DFT results

formula, symmetry, system, theory, remark, result, experiment
Sn2CN4, No. 41, -, r2SCAN meta-GGA, -, lattice constant a 6.243 Å; lattice constant b 15.13 Å; lattice constant c 5.639 Å; density 3.810 g/cm³; mean distance to the nearest neighbour 1.673 Å, -
InGa4Sb5, No. 160, at p = 1.5 GPa, r2SCAN meta-GGA, -, lattice constant a 4.354 Å; lattice constant c 53.46 Å; density 5.689 g/cm³; mean distance to the nearest neighbour 2.645 Å; shortest distance from Ga to its first shell of neighbours 2.624 Å; longest distance from Ga to its first shell of neighbours 2.655 Å, -
InSb-IV, No. 63, -1.2% strain applied along the [001] axis, DFT (PBEsol), -, lattice constant a 6.019 Å; lattice constant b 6.265 Å; lattice constant c 17.07 Å; density 7.322 g/cm³; mean distance to the nearest neighbour 2.993 Å; shortest distance from In to its first shell of neighbours 3.010 Å, unstrained InSb (F-43m): density 5.775 g/cm³ (298 K)
YInSTe, No. 160, -, r2SCAN meta-GGA, -, lattice constant a 4.216 Å; lattice constant c 23.94 Å; density 4.913 g/cm³; mean distance to the nearest neighbour 2.938 Å, -
N, No. 71, at p = 4.5 GPa, r2SCAN+D3(BJ), -, lattice constant a 3.119 Å; lattice constant b 4.176 Å; density 1.675 g/cm³; mean distance to the nearest neighbour 1.106 Å; shortest distance from N to its first shell of neighbours 1.106 Å; longest distance from N to its first shell of neighbours 1.106 Å, N2 (solid) at ambient pressure: density 1.0265 g/cm³
YNbN2, No. 194, -, r2SCAN meta-GGA, -, lattice constant a 3.188 Å; lattice constant c 11.06 Å; density 7.156 g/cm³; mean distance to the nearest neighbour 2.280 Å; shortest distance from Nb to its first shell of neighbours 2.256 Å; longest distance from Nb to its first shell of neighbours 2.256 Å, -
NiPtF6, No. 148, -, r2SCAN meta-GGA, doubtful, lattice constant a 4.915 Å, "a = 4.93, c = 13.68 Å (diffraction)"
BaAuAl2Ge, No. 107, -, r2SCAN meta-GGA, -, lattice constant a 4.443 Å; lattice constant c 11.38 Å; density 6.814 g/cm³; mean distance to the nearest neighbour 2.758 Å, -
Ba3Sb2O8, No. 166, (0001) in-plane biaxial strain of -1.2%, HSE06 hybrid DFT, -, lattice constant a 6.033 Å; lattice constant c 21.46 Å; density 5.769 g/cm³; mean distance to the nearest neighbour 2.040 Å; shortest distance from Sb to its first shell of neighbours 1.862 Å; longest distance from Sb to its first shell of neighbours 1.870 Å, -
GaAlN2, Pmmn, -, r2SCAN meta-GGA, -, lattice constant a 2.922 Å; lattice constant b 4.128 Å; lattice constant c 5.855 Å; density 5.865 g/cm³; mean distance to the nearest neighbour 2.037 Å; shortest distance from Ga to its first shell of neighbours 2.064 Å, -
InAl3Ga2N6, No. 8, (001) in-plane biaxial strain of +1.5%, r2SCAN meta-GGA, -, lattice constant a 5.633 Å; lattice constant b 9.744 Å; lattice constant c 5.120 Å; density 4.955 g/cm³; mean distance to the nearest neighbour 1.929 Å; shortest distance from In to its first shell of neighbours 2.158 Å, -
Ca2LaNbO6, No. 146, (0001) in-plane biaxial strain of +2%, r2SCAN meta-GGA, -, lattice constant a 5.887 Å; lattice constant c 14.67 Å; density 4.617 g/cm³; mean distance to the nearest neighbour 2.113 Å; shortest distance from Nb to its first shell of neighbours 1.956 Å; longest distance from Nb to its first shell of neighbours 2.096 Å, -
Cd2Zn2Se3Te, No. 160, -, r2SCAN meta-GGA, -, lattice constant a 4.249 Å; lattice constant c 41.80 Å; density 5.489 g/cm³; mean distance to the nearest neighbour 2.565 Å, -
GaP, No. 87, at p = 1 GPa, DFT (PBEsol), -, lattice constant a 8.789 Å; lattice constant c 3.632 Å; density 4.768 g/cm³; mean distance to the nearest neighbour 2.374 Å; mean distance from the Ga site to its 9 nearest neighbours 2.900 Å, "GaP (zincblende, F-43m) at ambient pressure: density 4.13 g/cm³ (300 K)"
TiCoSi, No. 129, at p = 15 GPa, r2SCAN meta-GGA, -, lattice constant a 3.514 Å; lattice constant c 5.946 Å; density 6.102 g/cm³; mean distance to the nearest neighbour 2.348 Å; shortest distance from Si to its first shell of neighbours 2.248 Å; longest distance from Si to its first shell of neighbours 2.248 Å, -
CdHg3SeTe3, No. 160, -, r2SCAN meta-GGA, -, lattice constant a 9.144 Å; lattice constant c 11.23 Å; density 7.205 g/cm³; mean distance to the nearest neighbour 2.749 Å, -
SnSiGe2, No. 156, +3% strain applied along the [1-100] axis, r2SCAN meta-GGA, -, lattice constant a 4.217 Å; lattice constant c 20.15 Å; density 4.780 g/cm³; mean distance to the nearest neighbour 2.480 Å; shortest distance from Sn to its first shell of neighbours 2.590 Å; longest distance from Sn to its first shell of neighbours 2.658 Å, -
2H-WSe2, -, -, r2SCAN+D3(BJ), -, lattice constant a 3.299 Å; lattice constant c 13.07 Å; density 9.211 g/cm³; mean distance to the nearest neighbour 2.530 Å; shortest distance from Se to its first shell of neighbours 2.530 Å; longest distance from Se to its first shell of neighbours 2.530 Å, "a = 3.286 Å (2H), density 9.2 g/cm³ (hexagonal, 298 K)"
Fe6Al3VSi2, No. 65, +0.8% strain applied along the [001] axis, r2SCAN meta-GGA, -, lattice constant a 3.937 Å; lattice constant b 11.80 Å; lattice constant c 5.683 Å; density 6.578 g/cm³; mean distance to the nearest neighbour 2.394 Å; shortest distance from Al to its first shell of neighbours 2.451 Å, -
AlBr2I, No. 2, -, r2SCAN+D3(BJ), -, lattice constant a 7.317 Å; lattice constant b 7.418 Å; lattice constant c 7.557 Å; density 3.456 g/cm³; mean distance to the nearest neighbour 2.347 Å; shortest distance from I to its first shell of neighbours 2.474 Å, -
HfCl2, No. 160, -, HSE06+D3, -, lattice constant a 3.306 Å; lattice constant c 19.89 Å; density 6.601 g/cm³; mean distance to the nearest neighbour 2.559 Å; mean distance from Hf to its 6 nearest neighbours 2.559 Å, -
LiAuH2, R-3m, -3% uniaxial strain along [0001], r2SCAN meta-GGA, -, lattice constant a 3.232 Å; lattice constant c 13.87 Å; density 8.177 g/cm³; mean distance to the nearest neighbour 1.724 Å; shortest distance from H to its first shell of neighbours 1.637 Å; longest distance from H to its first shell of neighbours 1.637 Å, -
Pb2SnS3, No. 71, (010) in-plane biaxial strain of +1%, HSE06 hybrid DFT, -, lattice constant a 4.226 Å; lattice constant b 5.907 Å; lattice constant c 12.69 Å; density 6.601 g/cm³; mean distance to the nearest neighbour 2.950 Å; shortest distance from Pb to its first shell of neighbours 2.954 Å, -
Ba2LaRuO6, No. 2, -, r2SCAN meta-GGA, not the ground state, lattice constant a 6.024 Å; lattice constant b 6.026 Å; lattice constant c 6.058 Å; density 6.464 g/cm³; mean distance to the nearest neighbour 2.159 Å, -